First-principles data

According to r2SCAN+U, orthorhombic TaScFeO5 (Cmc2_1) has an energy of formation of -3.01 eV/atom.

According to PET-MAD, harmonic, on a structure that the potential relaxed and DFT didn't, orthorhombic PbW3 (Pmmn) has a lowest optical phonon at Γ (negative if imaginary) by a learned potential of -15 cm⁻¹, a highest phonon at Γ without the LO shift by a learned potential of 207 cm⁻¹, a lowest phonon among the waves that double the cell (negative if imaginary) by a learned potential of -29 cm⁻¹, a most imaginary phonon (negative, or 0 if there is none) by a learned potential of -29 cm⁻¹ and a top of the phonon spectrum by a learned potential of 207 cm⁻¹.

According to r2SCAN+U, orthorhombic WBiO4 (Pna2_1) has a bulk modulus of 99 GPa.

At the r2SCAN+rVV10 level, AgBiRuO4 (P21) shows a largest atomic moment of 1.28 μB, a magnetisation of 0.02 T and a size of the spin polarisation at Fermi level of 20 %.

At the r²SCAN level, LiMnTaS3 (P3m1) shows a largest atomic moment of 3.91 μB, a magnetisation of 0.00 T and a lead of parallel spins over the best other order of -246 meV per magnetic atom.

According to r²SCAN, Mn2Si3O8 (P-1) has a net moment of 0.00 μB/atom.

At the r2SCAN+U level, SrMnO2(SO4) (Pnma) shows a net moment of 0.00 μB/atom.

At the AFQMC on cohesion (against r2SCAN) level, chalcopyrite-type LiPN2 shows a correction by AFQMC to the cohesive energy of 0.04 eV per atom.

Measurements on KNH2 (P21/m) find a volume of 13.86 Å³/atom (diffraction). According to r²SCAN, monoclinic KNH2 (P2_1/m) has a volume of 13.1 Å³/atom.

At the r²SCAN level, tetragonal MnMo2W2 (P4/nmm) shows a volume of 15.6 Å³/atom.

According to r²SCAN, Mg3MnScN4 (P2/m) has a density of 3.54 g/cm³, an energy above competing phases of 92 meV/atom and a cohesive energy of 4.57 eV/atom.

At the r²SCAN level, triclinic ZnYbTlCl7 (P-1) shows a calculated least direct gap of 0.26 eV.